{"formula": "C₁₅H₉BrCl₂O", "sg": "P1̄", "xc": "r2SCAN with spin–orbit coupling", "valence spin splitting [meV]": 0.00, "valence spin splitting coefficient α [eV Å]": 0.00, "conduction spin splitting [meV]": 0.00, "conduction spin splitting coefficient α [eV Å]": 0.00}
{"formula": "CaLaAu₄", "sg": "Imm2", "xc": "r²SCAN", "remark": "metallic, and in good metals electrons carry most of the heat", "bulk over shear modulus": 5.57, "longitudinal sound speed [km/s]": 2.91, "transverse sound speed [km/s]": 1.11, "mean sound speed [km/s]": 1.26, "Debye temperature [K]": 131, "minimum lattice thermal conductivity [W/(m K)]": 0.35}
{"formula": "Nb₂Pd₉Sb", "sg": "P4/mmm", "xc": "r²SCAN", "volume [Å³/atom]": 16}
{"formula": "La₂NiBi", "sg": "Pnma", "xc": "r2SCAN+rVV10", "remark": "metallic, and in good metals electrons carry most of the heat", "bulk over shear modulus": 1.83, "longitudinal sound speed [km/s]": 3.41, "transverse sound speed [km/s]": 1.91, "mean sound speed [km/s]": 2.13, "Debye temperature [K]": 207, "minimum lattice thermal conductivity [W/(m K)]": 0.43}
{"formula": "CaEu₂(BO₃)₂", "sg": "C2/m", "xc": "r²SCAN", "electrons per atom (filled shells, Eu 5d)": 0.8, "band centre from the valence band top (filled shells, Eu 5d) [eV]": -6.45, "electrons per atom (filled shells, Eu 4f)": 7.0, "band centre from the valence band top (filled shells, Eu 4f) [eV]": -0.20, "electrons per atom (filled shells, B 2p)": 1.0, "band centre from the valence band top (filled shells, B 2p) [eV]": -8.13}
{"formula": "EuMg₂Al₂N₄", "sg": "Cm", "case": "europium-151 Mössbauer spectra", "xc": "r²SCAN", "isomer shift against EuF3 (Eu) [mm/s]": -11.2, "quadrupole coupling (Eu) [mm/s]": -4.64, "field gradient Vzz (Eu) [×10²¹ V/m²]": -3.69, "field gradient's asymmetry (Eu)": 0.88}
{"formula": "Cs₃Cr₂Br₉", "sg": "P6₃/mmc", "xc": "r2SCAN+U+rVV10", "largest spin moment within a sphere [μB]": 2.87, "best other order less best altermagnet [meV per magnetic atom]": -3.6}
{"formula": "Hf₃Al", "sg": "Pm3̄m", "xc": "r²SCAN", "volume [Å³/atom]": 20}
{"formula": "TaAlGe", "sg": "F222", "xc": "r²SCAN", "interband ε2 (0.5 eV)": 20, "interband ε2 (0.75 eV)": 22, "interband ε2 (1 eV)": 19, "interband ε2 (1.25 eV)": 17, "interband ε2 (1.5 eV)": 19, "interband ε2 (2 eV)": 22}
{"formula": "NaCoF3", "sg": "Pnma", "xc": "HSE06", "sizes of the largest moments within atomic spheres (Co) [μB]": 2.65, "measured": "ordered moment = 2.89 μB (for Co, at 4 K, by neutron diffraction, on a powder)"}
{"formula": "ZrAg₂Zn", "sg": "F4̄3m", "xc": "r²SCAN", "mean Bader basin volume (Zr) [Å³]": 15.0, "mean Bader basin volume (Ag) [Å³]": 19.3, "mean Bader basin volume (Zn) [Å³]": 16.4}
{"formula": "MgCoIn₂", "sg": "Imm2", "xc": "r²SCAN", "electrons per atom (filled shells, Co 3d)": 8.0, "band centre from the Fermi level (filled shells, Co 3d) [eV]": -1.71, "electrons per atom (filled shells, In 5s)": 1.2, "band centre from the Fermi level (filled shells, In 5s) [eV]": -5.71, "electrons per atom (filled shells, In 5p)": 2.4, "band centre from the Fermi level (filled shells, In 5p) [eV]": -3.01}